{"compound": "rhombohedral GaAl3BAs5", "space_group": "No. 160", "method": "r2SCAN", "mean electron effective mass [electron masses]": 0.11}
{"compound": "Cs3TaS2Se2", "space_group": "Fmm2", "system": "-2% biaxial strain in the (001) plane", "method": "r2SCAN", "calculated band gap [eV]": 2.91}
{"compound": "orthorhombic SrO2", "space_group": "No. 63", "experiment": "SrO2 (I4/mmm): highest zone-centre phonon 865 cm⁻¹ (powder, Raman)", "method": "r²SCAN+D3(BJ)", "remark": "without LO-TO splitting", "highest zone-center phonon frequency [cm⁻¹]": 889}
{"compound": "monoclinic Cd3HgSn4S4", "space_group": "No. 8", "system": "+1% uniaxial strain along [001]", "method": "PBEsol", "volume [Å³ per atom]": 24.2}
{"compound": "orthorhombic Si3Se4", "space_group": "No. 55", "system": "+1.6% uniaxial strain along [010]", "method": "r2SCAN", "longest distance from Si to its first shell of neighbours [Å]": 3.066, "mean transverse strain [%]": 0.314}
{"compound": "tetragonal K2GaAlO4", "space_group": "No. 82", "method": "PBEsol", "volume [Å³ per atom]": 14.7}
{"compound": "rhombohedral TaSi3CGe3", "space_group": "No. 160", "method": "HSE06", "volume [Å³ per atom]": 18.9}
{"compound": "rhombohedral VMoO2", "space_group": "No. 166", "method": "HSE06", "lowest optical phonon at the zone centre (negative if imaginary) [cm⁻¹]": 151.9}
{"compound": "trigonal ScCu2GaO4", "space_group": "No. 164", "system": "at 8 GPa", "method": "PBEsol", "volume [Å³ per atom]": 11.2}
{"compound": "Cs2K2Mg4SbAs3", "space_group": "I4mm", "system": "+1.5% biaxial strain in the (001) plane", "method": "PBEsol+D3(BJ)", "energy relative to the unstrained cell [meV/atom]": 2.244, "mean in-plane stress, positive in tension [GPa]": 0.865}
{"compound": "tetragonal Na2CdI4", "space_group": "No. 121", "method": "r2SCAN", "volume [Å³ per atom]": 46.4}
{"compound": "trigonal InMnGaF6", "space_group": "No. 149", "system": "+3% biaxial strain in the (0001) plane", "method": "HSE06", "largest spin moment on one atom [μB]": 4.509, "energy relative to the unstrained cell [meV/atom]": 8.962, "mean in-plane stress, positive in tension [GPa]": 2.782}
{"compound": "trigonal HfSeTe", "space_group": "No. 156", "system": "+3% biaxial strain in the (0001) plane, other dimensions held", "method": "SCAN+rVV10", "energy relative to the unstrained cell [meV/atom]": 15.21, "mean in-plane stress, positive in tension [GPa]": 3.059}
{"compound": "tetragonal RuCo2Al3", "space_group": "No. 123", "method": "HSE06", "calculated band gap [eV]": 0.00}
{"compound": "rhombohedral Na2AuF", "space_group": "No. 166", "method": "WC", "density of states within about 0.2 eV of the Fermi level [states/eV per atom]": 0.178, "mean Fermi velocity [10⁵ m/s]": 8.951}
{"compound": "Na2Mg2AsSb", "space_group": "P4mm", "method": "PBEsol", "elastic Debye temperature [K]": 270.9}